crystal & symmetry & system & measured & theory & result \\
\hline
Sc2Ru3Sn & P-3m1 & iron on the ruthenium site (next to 6 Sc and 2 Sn), site fraction 1/18 & - & MACE-MPA-0 (machine-learned potential) & substitution energy 0.92 eV \\
CoCrO4 & Cmcm & - & volume 11.92 Å³/atom (diffraction) & r2SCAN & atomic volume 11.7 Å³/atom \\
Ta2MoGe2Si4 (001) surface & C2 & 13.2-Å-thick slab & - & r2SCAN & work function 4.15 eV \\
NbVC & Pnma & - & - & PBEsol & N(E) within ~0.4 eV of E_F 0.601 states/eV per atom \\